Computed values

indium telluride InTe (Fm-3m); BEEF-vdW (remark: without LO-TO splitting); highest phonon wavenumber at q = 0 (without LO–TO splitting) 69 cm⁻¹
zinc-blende ZnS; OFR2 (remark: without LO-TO splitting); highest phonon wavenumber at q = 0 (without LO–TO splitting) 279 cm⁻¹; vs lab value: highest zone-centre phonon = 277 cm⁻¹ (Raman scattering at room temperature)
rutile-type RuO2; PBEsol, harmonic, on the crystal relaxed again in that (remark: without LO-TO splitting); highest phonon wavenumber at q = 0 (without LO–TO splitting) 715 cm⁻¹; vs lab value: highest zone-centre phonon = 716 cm⁻¹ (rutile, single crystal, B2g, highest of Raman-active modes only, Raman scattering)
spinel ZnCo2O4; BEEF-vdW (remark: without LO-TO splitting); highest phonon wavenumber at q = 0 (without LO–TO splitting) 666 cm⁻¹; vs lab value: ZnCo2O4 (Fd-3m): highest zone-centre phonon = 717.8 cm⁻¹ (film, resonance Raman)
copper chromium oxide CuCrO2 (R-3m); PBE+U (remark: without LO-TO splitting); highest phonon wavenumber at q = 0 (without LO–TO splitting) 661 cm⁻¹; vs lab value: highest zone-centre phonon = 703 cm⁻¹ (3-layer polytype, powder, Raman)
K3SbS4 (Cmc21); B3LYP (remark: without LO-TO splitting); highest phonon wavenumber at q = 0 (without LO–TO splitting) 370 cm⁻¹; vs lab value: highest zone-centre phonon = 390 cm⁻¹ (powder, Raman)
1T-PtS2 (P-3m1); revTPSS (remark: it relaxed far from the starting structure; without LO-TO splitting); highest phonon wavenumber at q = 0 (without LO–TO splitting) 330 cm⁻¹; vs lab value: PtS2 (P-3m1): highest zone-centre phonon = 343 cm⁻¹ (film, Raman)
manganese tungsten oxide MnWO4 (P2/c); r2SCANh (remark: without LO-TO splitting); highest phonon wavenumber at q = 0 (without LO–TO splitting) 885 cm⁻¹; vs lab value: highest zone-centre phonon = 885 cm⁻¹ (wolframite, highest Raman-active mode (Ag); infrared modes not listed, Raman spectroscopy)
scheelite-type BaMoO4; rev-vdW-DF2 (remark: without LO-TO splitting); highest phonon wavenumber at q = 0 (without LO–TO splitting) 878 cm⁻¹; vs lab value: highest zone-centre phonon = 892 cm⁻¹ (spontaneous Raman)
tenorite (CuO); PBEsol, harmonic, on the crystal relaxed again in that (remark: without LO-TO splitting); highest phonon wavenumber at q = 0 (without LO–TO splitting) 539 cm⁻¹; vs lab value: highest zone-centre phonon = 625 cm⁻¹ (monoclinic (tenorite), powder, 300 K, Raman spectroscopy)
KEuGeS4 (P21); r2SCAN+D4 (remark: without LO-TO splitting); highest phonon wavenumber at q = 0 (without LO–TO splitting) 407 cm⁻¹
rock-salt CaSe; PET-OMat, harmonic, on a structure that the potential relaxed and DFT didn't (remark: without LO-TO splitting); highest phonon wavenumber at q = 0 (without LO–TO splitting) 169 cm⁻¹; vs lab value: highest zone-centre phonon = 168 cm⁻¹ (single crystal, infrared reflection)
YAG (Y3Al5O12) (Ia-3d); PBEsol, harmonic, on the crystal relaxed again in that (remark: without LO-TO splitting); highest phonon wavenumber at q = 0 (without LO–TO splitting) 847 cm⁻¹; vs lab value: highest zone-centre phonon = 857 cm⁻¹ (garnet, powder, 300 K, Raman spectroscopy)
Na2IrO3 (C2/m); PBE0 (remark: without LO-TO splitting); highest phonon wavenumber at q = 0 (without LO–TO splitting) 592 cm⁻¹
neodymium gallium oxide NdGaO3 (Pnma); rVV10 (remark: without LO-TO splitting); highest phonon wavenumber at q = 0 (without LO–TO splitting) 624 cm⁻¹
ZB InP; PBEsol, harmonic, on the crystal relaxed again in that (remark: without LO-TO splitting); highest phonon wavenumber at q = 0 (without LO–TO splitting) 296 cm⁻¹; vs lab value: highest zone-centre phonon = 308.2 cm⁻¹ (zincblende, 4.2 K, quoted from earlier work)
corundum-type Mg4Ta2O9; r2SCANh (remark: without LO-TO splitting); highest phonon wavenumber at q = 0 (without LO–TO splitting) 831 cm⁻¹; vs lab value: highest zone-centre phonon = 823 cm⁻¹ (powder, 84 K, Raman scattering)
rock-salt KBr (Fm-3m); r2SCANh (remark: without LO-TO splitting); highest phonon wavenumber at q = 0 (without LO–TO splitting) 116 cm⁻¹; vs lab value: KBr (Fm-3m): highest zone-centre phonon = 115 cm⁻¹ (film, far-infrared transmission)
sylvite (KCl); SCAN (remark: without LO-TO splitting); highest phonon wavenumber at q = 0 (without LO–TO splitting) 151 cm⁻¹; vs lab value: highest zone-centre phonon = 145.4 cm⁻¹
brucite Mg(OH)2 (P-3m1); r2SCAN+D3 (remark: without LO-TO splitting); highest phonon wavenumber at q = 0 (without LO–TO splitting) 3839 cm⁻¹; vs lab value: highest zone-centre phonon = 3698 cm⁻¹ (brucite, A2u O-H stretch, IR-active)
rutile ZnF2 (P42/mnm); PBEsol (remark: without LO-TO splitting); highest phonon wavenumber at q = 0 (without LO–TO splitting) 504 cm⁻¹; vs lab value: highest zone-centre phonon = 522 cm⁻¹ (polarized Raman scattering at room temperature)
HgTe (F-43m); r2SCAN (remark: without LO-TO splitting); highest phonon wavenumber at q = 0 (without LO–TO splitting) 101 cm⁻¹; vs lab value: HgTe (zinc blende, F-43m): highest zone-centre phonon = 116 cm⁻¹ (film, 1.5 K, resonant Raman scattering)
rock-salt EuSe (Fm-3m); LDA (remark: without LO-TO splitting); highest phonon wavenumber at q = 0 (without LO–TO splitting) 160 cm⁻¹; vs lab value: zone-centre TO phonon = 127 cm⁻¹ (face centered cubic)
wolframite-type MgWO4; vdW-DF-cx (remark: without LO-TO splitting); highest phonon wavenumber at q = 0 (without LO–TO splitting) 901 cm⁻¹; vs lab value: highest zone-centre phonon = 917 cm⁻¹ (Raman spectroscopy)
zinc-blende ZnSe; PBE0 (remark: without LO-TO splitting); highest phonon wavenumber at q = 0 (without LO–TO splitting) 203 cm⁻¹; vs lab value: highest zone-centre phonon = 205 cm⁻¹ (zinc blende, powder, 300 K, Raman scattering)
α-Sn (Fd-3m); PET-OMat, harmonic, on a structure that the potential relaxed and DFT didn't (remark: without LO-TO splitting); highest phonon wavenumber at q = 0 (without LO–TO splitting) 178 cm⁻¹; vs lab value: Sn (diamond cubic (alpha-Sn), Fd-3m): highest zone-centre phonon = 198 cm⁻¹ (film, 300 K, Raman spectroscopy)
wurtzite InN (P63mc); LAK (remark: without LO-TO splitting); highest phonon wavenumber at q = 0 (without LO–TO splitting) 567 cm⁻¹; vs lab value: InN (F-43m): highest zone-centre phonon = 457 cm⁻¹ (film, Raman scattering)
rock-salt MgS (Fm-3m); PBE (remark: without LO-TO splitting); highest phonon wavenumber at q = 0 (without LO–TO splitting) 223 cm⁻¹; vs lab value: highest zone-centre phonon = 240 cm⁻¹ (infrared spectroscopy)
alpha′-Ga2S3 (Cc); OFR2 (remark: without LO-TO splitting); highest phonon wavenumber at q = 0 (without LO–TO splitting) 396 cm⁻¹; vs lab value: highest zone-centre phonon = 411 cm⁻¹ (powder, infrared spectroscopy)
scheelite-type BaWO4 (I41/a); AM05 (remark: without LO-TO splitting); highest phonon wavenumber at q = 0 (without LO–TO splitting) 924 cm⁻¹; vs lab value: highest zone-centre phonon = 925 cm⁻¹ (spontaneous Raman)
rock-salt RbI; rev-vdW-DF2 (remark: without LO-TO splitting); highest phonon wavenumber at q = 0 (without LO–TO splitting) 79 cm⁻¹; vs lab value: RbI (Fm-3m): highest zone-centre phonon = 76 cm⁻¹ (film, far-infrared transmission)
magnetite (Fe3O4) (Fd-3m); PBE+U (remark: without LO-TO splitting); highest phonon wavenumber at q = 0 (without LO–TO splitting) 632 cm⁻¹; vs lab value: highest zone-centre phonon = 664.9 cm⁻¹ (inverse spinel, A1g Raman mode, Raman spectroscopy)